polar orthorhombic HfO2 (Pca21, orthorhombic) by GLLB-SC -> calculated E_g^dir 7.771 eV [measured: HfO2 (phase not stated): smallest direct gap 5.9 eV]
LiNH2O3 (P21/c, monoclinic), sheet, 1 ML by HSE06@PBE -> calculated E_g^dir 4.519 eV
chalcopyrite CuGaSe2 (I-42d, tetragonal), (110)-oriented surface, 5.9 Å slab by PBE -> calculated E_g^dir 0.953 eV [measured: bulk CuGaSe2 (I-42d): band gap 1.68 eV (bulk)]
Al6AsP2Sb3 (Cm, monoclinic), (010)-oriented surface, 18.6 Å slab by PBE0@PBE -> calculated E_g^dir 2.168 eV
stishovite (SiO2), (100)-oriented surface, 14.7 Å slab by HSE06@PBE -> calculated E_g^dir 6.679 eV [measured: bulk SiO2 (P42/mnm): optical gap 8.75 eV (single crystal, 290 K, optical absorption threshold)]
Sn2SSe (Amm2) by rev-vdW-DF2 (remark: doubtful: the k-points may have missed a band edge, or a crossing of bands) -> calculated E_g^dir 0.919 eV
Al2PAs (R3m, rhombohedral), (11-20)-oriented surface, 6.0 Å slab by PBE+D3(BJ) -> calculated E_g^dir 0.324 eV
WMo3SSe7 (Cm, monoclinic), sheet, 2-layer stack by r2SCAN+D3(BJ) -> calculated E_g^dir 1.500 eV